Calculated properties

[r2SCAN] Sr2Ti3O8 in Pmmn: magnetic moment = 0.0 μB/atom
[r²SCAN+U, with HSE06's ε∞] Ba2VSi2O8 in P4bm: highest vibration at Γ, with the longitudinal shift = 1095 cm⁻¹
[linear response in r²SCAN] Ni2PdSi4 in R-3m: electron-phonon coupling λ = 0.42
[r²SCAN+U] V6Ni11O26 in P-1: volume = 10 Å³/atom
[r2SCAN] La2PSe in R-3m: formation energy = -2.1 eV/atom
[r²SCAN+rVV10] SnY2Te in P4/mmm: density = 5.98 g/cm³, energy above competing phases = 19 meV/atom, cohesive energy = 4.94 eV/atom, states at Fermi level = 0.24 per eV per atom
[derived from Berry phases for the Born charges (r²SCAN+U)] K2MnV2O7 in P-421m: largest principal Born charge of V = 3.97 e
[HSE06] SrGeSe2 in P2_1/c: calculated least direct gap = 1.99 eV
[linear response in r²SCAN] Pd3CdH in Pm-3m: electron-phonon coupling λ = 0.53
[r2SCAN] La3NaTe4 in I4/mmm: formation energy = -1.7 eV/atom
[r²SCAN+U] Mn2OF3 in Imma: calculated least direct gap = 0.34 eV
[HSE06] SnTiO4 in Cmmm: calculated band gap = 3.4 eV
[strained cells' levels (r²SCAN, without spin-orbit coupling)] Mg3Te2Se in Cmc2_1, temperature: 600, bands: hse06, carriers: holes, doping: 19: holes' deformation potential = 2.2 eV
[DD-r²SCANH with spin-orbit coupling] Mg4HgSe5 in R3m: excess of the least direct gap over the band gap by DD-r2SCANH = 0.00 eV
[r2SCAN] BiGaO4 in Cmmm: electron-phonon coupling λ with 0.05 electrons per atom in r2SCAN = 0.43, logarithmic mean energy of the phonons that couple with 0.05 electrons per atom in r2SCAN = 36.0 meV, superconducting temperature by anisotropic theory with 0.05 electrons per atom in r2SCAN = 2.9 K, superconducting temperature with 0.05 electrons per atom in r2SCAN = 2.3 K
[r2SCAN] AlAu11La in C2/m: volume = 19 Å³/atom
[r2SCAN] Ge3As2O9 in P6_3/m: formation energy = -1.6 eV/atom
[r²SCAN+U] LiNi2H3P4O14 in Cc (remark: the magnetic order is undecided): magnetic moment = 0.2 μB/atom
[r²SCAN+U] perovskite VScO3: formation energy = -3.2 eV/atom
[r2SCAN] Zn3Zr3C in Fd-3m: density = 7.08 g/cm³, energy above competing phases = -8 meV/atom, cohesive energy = 4.72 eV/atom, states at Fermi level = 0.70 per eV per atom
[r2SCAN] C14 Mn2Ti: bulk modulus = 87 GPa
[r2SCAN] Pd13Te2 in P-1: density = 11.44 g/cm³, energy above competing phases = 19 meV/atom, cohesive energy = 4.00 eV/atom, states at Fermi level = 0.66 per eV per atom
[Eliashberg theory (on r²SCAN's linear response, with PBEsol's spin-orbit correction)] SnLa2As in Cmcm: Sommerfeld coefficient γ in r2SCAN, with any correction for spin-orbit coupling = 7.86 mJ/(mol K²), superconducting temperature by anisotropic Eliashberg theory in r2SCAN, with any correction for spin-orbit coupling = 0.9 K, electron-phonon coupling λ = 0.49, superconducting temperature by isotropic Eliashberg theory = 0.6 K, London penetration depth without defects in r2SCAN, with any correction for spin-orbit coupling = 113 nm, coherence length without defects = 469 nm
[Boltzmann equation in the hybrid HSE06] SnCdSbP in Cc: share of the lattice thermal conductivity that is tunnelling between modes at 300 K by the Boltzmann equation in HSE06 = 0.63 %, ratio of the best direction's lattice thermal conductivity to the worst's at 300 K by the Boltzmann equation in HSE06 = 1.17, lattice thermal conductivity in its worst direction at 300 K by the Boltzmann equation in HSE06 = 6.53 W/(m K), mean width of the phonons, as a share of their frequency, in HSE06 at 300 K = 0.9 %, mean lattice thermal conductivity in HSE06 at 300 K = 7.02 W/(m K)
[r2SCAN] titanium silicon carbide MAX phase: volume = 12 Å³/atom [observed: volume = 11.96 Å³/atom (diffraction)]
[r²SCAN, without spin-orbit coupling, averaged at 300 K, over all directions] AlAg2BS4 in I-4: mean hole mass = 1.15 mₑ
[r²SCAN+U] Ti2Si2O7 in C2/m: calculated band gap = 2.0 eV
[Boltzmann equation in r²SCAN, with Al's mass set to 69.7] AlGa2N3 in Cmc2_1, temperature: 300, grain: 20, mass of: Al, mass: 69.7: mean lattice thermal conductivity at 300 K by the Boltzmann equation in r2SCAN, with one element's mass changed = 199.60 W/(m K), lattice thermal conductivity in its best direction at 300 K by the Boltzmann equation in r2SCAN, with one element's mass changed = 209.84 W/(m K), lattice thermal conductivity in its worst direction at 300 K by the Boltzmann equation in r2SCAN, with one element's mass changed = 185.97 W/(m K), ratio of the best direction's lattice thermal conductivity to the worst's at 300 K by the Boltzmann equation in r2SCAN, with one element's mass changed = 1.13, mean lattice thermal conductivity with one isotope of each element at 300 K by the Boltzmann equation in r2SCAN, with one element's mass changed = 239.19 W/(m K), mean width of the phonons, as a share of their frequency, at 300 K by the Boltzmann equation in r2SCAN, with one element's mass changed = 0.21 %
[r2SCAN] SrB2S4 in P2_1/c: lattice thermal conductivity in its best direction at 300 K by the Boltzmann equation in r2SCAN = 2.94 W/(m K)
[strained cells' levels (r²SCAN, without spin-orbit coupling)] AlGaAsP in R3m: holes' deformation potential = 3.3 eV
[HSE06] Dy2Te4O11 in C2/c: electronic permittivity = 4.09, lowest optical vibration at Γ = 35 cm⁻¹, highest vibration at Γ, with the longitudinal shift = 837 cm⁻¹
[r2SCAN] CuRhLa in Pnma: density = 8.65 g/cm³, energy above competing phases = 85 meV/atom, cohesive energy = 4.90 eV/atom, states at Fermi level = 0.38 per eV per atom